PET-OMat-S (machine-learned potential) run on SnMg2SrGe in P4/mmm, m/n superlattice, m = 2, n = 2 finished: atomic volume = 26.2 Å³/atom
PET-OMAD-S (machine-learned potential) run on PbCaBa in Pnma finished: atomic volume = 37.5 Å³/atom
r2SCAN run on L10 PtV finished: atomic volume = 14.0 Å³/atom [measured: volume 14.08 Å³/atom (diffraction)]
PBEsol run on GaAlBeTe4 in I-4, m/n superlattice, m = 1, n = 1 finished: atomic volume = 27.9 Å³/atom
PET-OMat-S (machine-learned potential) run on LiSmTeSe in R-3m, 2 + 2 superlattice finished: atomic volume = 27.0 Å³/atom
EAM (force field) run on CoNiFe2 in Imm2 finished: atomic volume = 11.3 Å³/atom
r2SCAN run on zinc-blende scandium nitride in F-43m finished: atomic volume = 14.6 Å³/atom [measured: ScN (Fm-3m): volume 10.94 Å³/atom (diffraction)]
PBEsol run on W2IrRh in Pmma, 1 + 1 superlattice finished: atomic volume = 14.6 Å³/atom
PBEsol run on GaInRb2As2H2 in P3m1, m/n superlattice, m = 1, n = 1 finished: atomic volume = 24.3 Å³/atom
MEAM (force field) run on manganese in Im-3m finished: atomic volume = 12.5 Å³/atom [measured: Mn (I-43m): volume 12.21 Å³/atom (298 K, diffraction)]
EAM (force field) run on Al3CuAg2WMo in Pm, m/n superlattice, m = 2, n = 2 finished: atomic volume = 16.4 Å³/atom
PET-MAD-S 1.6 (machine-learned potential) run on NbTi in P-6m2, m/n superlattice, m = 1, n = 1 finished: atomic volume = 18.1 Å³/atom
PBEsol run on ZrTaSiGe3 in Pmm2, 1 + 1 superlattice finished: atomic volume = 16.4 Å³/atom
PBEsol run on CoIr2Mn in P4/mmm finished: atomic volume = 12.4 Å³/atom
PBEsol run on Sr4CaCdN2Bi2 in P4/mmm, m/n superlattice, m = 1, n = 1 finished: atomic volume = 25.4 Å³/atom
PBEsol run on Ag2TiHf in P2_1/m, m/n superlattice, m = 4, n = 4 finished: atomic volume = 17.6 Å³/atom